Crystal; Symmetry; Case; Functional; Remark; Calculated band gap E_g [eV]; experiment
Cd2SeTe; P3m1; -; GGA-PBEsol; -; 0.16; -
orthorhombic ZrSiGe2; Pmm2; -; DFT-LDA; -; 0.00; -
tetragonal BaPbHf2O6; P4/mmm; +3.6% shear strain between [100] and [001]; GLLB-SC; -; 6.12; -
Sr2ZrSnO6; I4/m; +0.75% biaxial strain in the (001) plane; GGA-PBEsol; -; 4.10; -
trigonal AlGaN2; P3m1; at 3 GPa; GW (G0W0 from PBEsol); -; 4.18; -
rhombohedral NiCoO2; R-3m; +1.5% biaxial strain in the (0001) plane; GGA-PBEsol; -; 0.00; -
HfZr3O8; I-42m; -1.2% biaxial strain in the (001) plane; PW91; -; 4.25; -
trigonal NbCrN2; P3m1; on the lattice of NbVN2; r²SCAN; -; 0.00; -
monoclinic TaNb3S8; P2/m; +1.5% biaxial strain in the (001) plane; GFN1-xTB (tight binding); doubtful: this method may have relaxed the cell to another structure than the given one; 0.00; -
orthorhombic WMo3S8; Pmm2; -; HSE06@PBE; -; 1.41; -
trigonal Mo2S3Te; P-3m1; -; rev-vdW-DF2; -; 0.19; -
tetragonal InGaPAs; P-4m2; +1.5% biaxial strain in the (001) plane; DFT-LDA; -; 0.28; -
LiAuO2; C2/c; -; GGA-PBEsol; -; 1.21; -
rhombohedral Na2TaNbO6; R3; +1% uniaxial strain along [0001]; HSE06@PBE; -; 4.60; -
CuAu-ordered InGaP2; P-4m2; -; GW (G0W0 from PBE); -; 1.40; InGaP2 (phase not stated): band gap = 1.83 eV (p-type layer in tandem cell)
wurtzite AlP; -; at 2 GPa; GGA-PBE; -; 1.92; AlP (F-43m) at ambient pressure: band gap = 2.5 eV (300 K)
LiBiTi2O6; R3; +2% biaxial strain in the (0001) plane; HSE; -; 4.08; -
trigonal MgZnO2; P3m1; +1.6% biaxial strain in the (0001) plane; HSE06@PBE; -; 3.43; MgZnO2 (alloy, P63mc): band gap = 4.5 eV (film)
orthorhombic CrFeB; Fmmm; on the lattice of MoFeB; GGA-PBE; -; 0.00; -
minium (Pb3O4); -; +2% uniaxial strain along [100], other dimensions held; GGA-PBEsol; -; 1.18; unstrained Pb3O4 (P42/mbc): band gap = 2.1 eV (powder, optical)
I-AuBr; -; -1.5% biaxial strain in the (001) plane; PBE+D3(BJ); -; 1.67; -
trigonal Al3P2As; P3m1; -0.75% uniaxial strain along [0001]; PBE0; -; 2.79; -
tetragonal Sn3PbSe2Te2; I4/mmm; +3% biaxial strain in the (001) plane; optB88-vdW; -; 0.00; -
trigonal TiTeSe; P3m1; -; WC; -; 0.00; -
BN; P-6m2; -; r2SCAN+rVV10; -; 4.86; optical gap = 6.04 eV (deep-UV cryogenic micro-photoluminescence of the exciton)
hexagonal InAlN2; P-6m2; -; DFT-LDA; -; 0.89; Al0.5In0.5N (alloy, wurtzite, P63mc): optical gap = 2.56 eV (film, sputtered on sapphire, degenerate n-type 10^20-10^21 cm-3, Burstein-Moss shifted)
orthorhombic SnO2; Imma; -; GGA-PBEsol; -; 1.70; SnO2 (phase not stated): band gap = 3.6 eV (bulk, approximate)
Mg14CuMnO16; P4/mmm; -; GGA-PBEsol; -; 0.00; -
hexagonal HfC; P6_3/mmc; -; revTPSS; -; 0.00; -
wurtzite InP; -; -; HSE06@PBE; -; 1.42; InP (P63mc): band gap = 1.42 eV (nanostructure, 300 K, photoluminescence)
cubic PbHfO3; Pm-3m; -; WC; -; 2.35; PbHfO3 (perovskite, Pbam): band gap = 3.4 eV (optical measurement)
rhombohedral CdHgAsBr; R3m; -; HSEsol; -; 0.00; -